[r²SCAN] CuAu-ordered InGaSb2 [P-4m2]: a-axis lattice constant = 4.485 Å, c lattice constant = 6.366 Å, theoretical density = 5.551 g/cm³, average nearest-neighbour interatomic distance = 2.720 Å
[GGA-PBEsol] FeB-type hafnium monosilicide: a-axis lattice constant = 6.840 Å, b = 3.766 Å, c lattice constant = 5.210 Å, theoretical density = 10.22 g/cm³, average nearest-neighbour interatomic distance = 2.573 Å, shortest Si–neighbor distance in the first coordination shell = 2.456 Å [experimental value: a = 6.889, b = 3.772, c = 5.223 Å (diffraction, on the paper's own axes), density = 10.27 g/cm³ (FeB type)]
[rVV10] MoO3-II [P21/m]: a-axis lattice constant = 3.945 Å, b = 3.715 Å, c lattice constant = 7.246 Å, theoretical density = 4.627 g/cm³, average nearest-neighbour interatomic distance = 1.777 Å, β angle of the conventional unit cell = 103.3 degrees [experimental value: a = 3.954, b = 3.687, c = 7.095 Å (on the paper's own axes); MoO3 (Pnma): density = 4.69 g/cm³ (298 K)]
[GGA-PBEsol] CaCH2O3Cl [C2/m], +2% biaxial strain in the (001) plane: a-axis lattice constant = 9.969 Å, b = 7.402 Å, c lattice constant = 6.978 Å, theoretical density = 2.410 g/cm³, average nearest-neighbour interatomic distance = 1.423 Å, shortest O–neighbor distance in the first coordination shell = 1.000 Å [experimental value: CaCH2O3Cl (C2/m): b = 7.38 Å (single crystal, 297 K, single-crystal X-ray diffraction, on the paper's own axes)]
[GGA-PBE] Sn3Si4Ge7 [R3m], +1% biaxial strain in the (0001) plane: a-axis lattice constant = 4.186 Å, c lattice constant = 70.92 Å, theoretical density = 4.521 g/cm³, average nearest-neighbour interatomic distance = 2.484 Å, shortest Ge–neighbor distance in the first coordination shell = 2.415 Å, maximum first-shell bond length around germanium = 2.686 Å
[GGA-PBEsol] SrSbNO2 [I4/mcm]: a-axis lattice constant = 5.695 Å, c lattice constant = 8.042 Å, theoretical density = 6.504 g/cm³, average nearest-neighbour interatomic distance = 2.141 Å
[PBE+D3(BJ)] B2NP [Pmm2]: a-axis lattice constant = 2.825 Å, b = 6.743 Å, c lattice constant = 5.032 Å, theoretical density = 2.308 g/cm³, average nearest-neighbour interatomic distance = 1.557 Å
[GGA-PBEsol] MgTaNbO6 [P42nm], +1.5% biaxial strain in the (001) plane: a-axis lattice constant = 4.797 Å, c lattice constant = 9.085 Å, theoretical density = 6.263 g/cm³, average nearest-neighbour interatomic distance = 1.991 Å, shortest Mg–neighbor distance in the first coordination shell = 2.112 Å, maximum first-shell bond length around magnesium = 2.117 Å
[GGA-PBEsol] GaAlO3 [R32]: a-axis lattice constant = 4.894 Å, c lattice constant = 13.23 Å, theoretical density = 5.254 g/cm³, average nearest-neighbour interatomic distance = 1.897 Å
[GGA-PBEsol] CoAg2Al [P3m1], +1.5% uniaxial strain along [11-20]: a-axis lattice constant = 2.797 Å, c lattice constant = 8.546 Å, theoretical density = 8.557 g/cm³, average nearest-neighbour interatomic distance = 2.561 Å, shortest Al–neighbor distance in the first coordination shell = 2.402 Å, maximum first-shell bond length around aluminum = 2.407 Å
[GGA-PBEsol] SrCdAsI [Pmm2]: a-axis lattice constant = 4.629 Å, b = 5.169 Å, c lattice constant = 6.786 Å, theoretical density = 4.110 g/cm³, average nearest-neighbour interatomic distance = 2.821 Å
[r²SCAN] PbGe4Se3Te2 [R3m]: a-axis lattice constant = 4.108 Å, c lattice constant = 54.48 Å, theoretical density = 6.194 g/cm³, average nearest-neighbour interatomic distance = 2.768 Å, shortest Ge–neighbor distance in the first coordination shell = 2.682 Å, maximum first-shell bond length around germanium = 3.238 Å
[GGA-PBE] rocksalt magnesium oxide, -2.4% biaxial strain in the (111) plane: a-axis lattice constant = 4.191 Å, theoretical density = 3.640 g/cm³, average nearest-neighbour interatomic distance = 2.095 Å, shortest Mg–neighbor distance in the first coordination shell = 2.095 Å, maximum first-shell bond length around magnesium = 2.095 Å, strain along the (111) plane normal = 0.796 % [experimental value: unstrained MgO (Fm-3m): density = 3.58 g/cm³ (Irtran 5); unstrained MgO (periclase, Fm-3m): a = 4.211 Å (powder, from sulfate calcined at 1200-1500 C, 30 nm crystallites)]
[GGA-PBE] Pr4CoCd [F-43m]: a-axis lattice constant = 14.00 Å
[GGA-PBE] bismuth telluride (Bi2Te3), atomically thin sheet: a-axis lattice constant = 4.431 Å, average nearest-neighbour interatomic distance = 3.122 Å, thickness d from the bottommost to the topmost atom = 7.563 Å
[GGA-PBEsol] silicon pyrophosphate (SiP2O7) [P63/m], +3% biaxial strain in the (0001) plane: a-axis lattice constant = 4.881 Å, c lattice constant = 11.96 Å, theoretical density = 2.719 g/cm³, average nearest-neighbour interatomic distance = 1.552 Å, shortest O–neighbor distance in the first coordination shell = 1.522 Å, maximum first-shell bond length around oxygen = 1.569 Å [experimental value: unstrained SiP2O7 (AIII, monoclinic, P21/c): density = 3.046 g/cm³ (single crystal, X-ray density, X-ray diffraction)]